Formula, Symmetry, System, observed, Method, Remark, Result
ordered Sn3As3.5P0.5, No. 5, -, -, HSE06, -, calculated VBM–CBM gap 1.11 eV
Mg3NiO4 (magnesium nickel oxide), No. 221, -, -, r2SCAN+U+rVV10, -, mass density 4.41 g/cc; signed distance to the hull of all other phases (positive above) -5 meV/atom
wurtzite ZnS, No. 186, temperature: 300, "ZnS (phase not stated): thermal conductivity = 0.27 W/(cm K) (300 K, pulse method)", Boltzmann equation in the hybrid HSE06, -, "average lattice thermal conductivity at room temperature from the Boltzmann transport equation (HSE06) 36.17 W m-1 K-1; HSE06 lattice thermal conductivity along the least conductive direction at room temperature 35.6 W m-1 K-1; lattice thermal conductivity anisotropy ratio κ_max/κ_min at room temperature (BTE, HSE06) 1.05; average phonon linewidth as a percentage of frequency at room temperature from a BTE calculation at the HSE06 level 1.90 %; off-diagonal fraction κ_OD/κ_L at room temperature from phonon Boltzmann transport at the HSE06 level 0.00 %"
KLi2TaTe4, I-42m, -, -, HSE06+D3, -, calculated VBM–CBM gap 1.61 eV
Ba3 O5 Si1, No. 140, (112) surface plane, -, r2SCAN, may be polar, surface formation energy 1.47 J/m^2
intermetallic TiV2Cu, No. 129, -, -, r2SCAN, -, largest site-resolved magnetic moment 1.40 μB; saturation magnetic polarisation J_s 0.00 T; absolute spin polarisation at the Fermi level 0.00 %; E(lowest non-FM order) − E(FM) -22 meV per magnetic atom
intermetallic Mg2HfIr2Ag, No. 164, -, -, r2SCAN, -, electrical resistivity at 300 K 18.2 uOhm cm
NaC6 (sodium carbide), No. 191, -, -, r2SCAN, -, mass density 2.17 g/cc; signed distance to the hull of all other phases (positive above) 15 meV/atom; crystal binding energy relative to isolated atoms 6.67 eV/atom; DOS(E_F) 0.23 per eV per atom
KNa3InGa3BiSb15, Pm, "temperature: 600, bands: hse06, carriers: electrons, doping: 19", -, perturbation theory (r2SCAN), -, high-frequency dielectric constant used as input to AMSET 14.0
Cd1 O3 Te1, No. 61, -, -, r2SCAN+rVV10, -, total magnetic moment per atom 0.00 μB per atom
P2 S6 Sn1, No. 146, -, "band gap = 2.3 eV (layered rhombohedral R3, single crystal, UV-Vis-NIR transmission)", r2SCAN+rVV10, -, calculated VBM–CBM gap 1.56 eV
Sb3Te2, R-3m, -, -, r2SCAN+rVV10, -, mass density 6.60 g/cc; signed distance to the hull of all other phases (positive above) 36 meV/atom; crystal binding energy relative to isolated atoms 2.73 eV/atom; DOS(E_F) 0.54 per eV per atom
ZnSb2 (zinc antimonide), No. 14, "temperature: 600, bands: hse06, carriers: holes, doping: 19", -, "strained cells' levels (r2SCAN, without spin-orbit coupling)", -, hole deformation potential 2.8 eV
PbCeN (lead cerium nitride), No. 129, -, -, "r2SCAN, quasi-harmonic to first order", -, α_V/3 at room temperature (r2SCAN) 16.2 ppm/°C; r2SCAN average linear TEC in the range 300–1000 K 17.8 ppm/°C; r2SCAN Grüneisen parameter γ at room temperature 1.59; r2SCAN thermal pressure coefficient at room temperature 2.64 MPa/K
C6 Ca2 Na1 S2, No. 160, -, -, r2SCAN, -, signed distance to the hull of all other phases (positive above) 31 meV/atom; DOS(E_F) 0.15 per eV per atom
CuCo2Te4 (copper cobalt telluride), No. 227, -, -, r2SCAN, -, mean atomic volume 21.9 Å³ per atom
SrAl4SnTe8 (strontium aluminum tin telluride), No. 5, -, -, PBE0, -, formation energy from the elements -0.76 eV/atom
Li22BeCl24 (lithium beryllium chloride), No. 111, -, -, r2SCAN, -, bulk modulus 25 GPa
BiS2 (bismuth sulfide), No. 12, -, -, r2SCAN+rVV10, -, formation energy from the elements -0.30 eV/atom
Hf3TiO8, I-42m, -, -, "r2SCAN, of the electrons alone, at long wavelengths", -, n_max − n_min 0.130; index of refraction 2.235
wurtzite AgBr, P63mc, -, AgBr (Fm-3m): formation enthalpy = -23.99 kcal/mol (298 K), r2SCAN, -, formation energy from the elements -0.43 eV/atom
Cu3 Ge1 Na6 O12 Ti2, No. 2, -, -, r2SCAN+U, the magnetic order is undecided, largest site-resolved magnetic moment 0.69 μB; saturation magnetic polarisation J_s 0.14 T; E(lowest non-FM order) − E(FM) 0.0 meV per magnetic atom
Cs4KNiO4 (cesium potassium nickel oxide), No. 14, temperature: 300, -, Boltzmann equation in r2SCAN+U, -, "average phonon linewidth-to-frequency ratio at room temperature from the Boltzmann transport equation with r2SCAN+U 6.62 %; proportion of κ_lat due to intermode phonon tunnelling at room temperature (Boltzmann transport, r²SCAN+U) 52.25 %"
Ac4IrCSeI, P3m1, "wavelength: 633, thickness: 10", -, "r2SCAN, for the best-conducting or the mean polarisation", above a zero of ε1 at 0.52 eV that is too damped to count, lowest plasmon resonance energy (max-conductivity or avg. polarization) 11.85 eV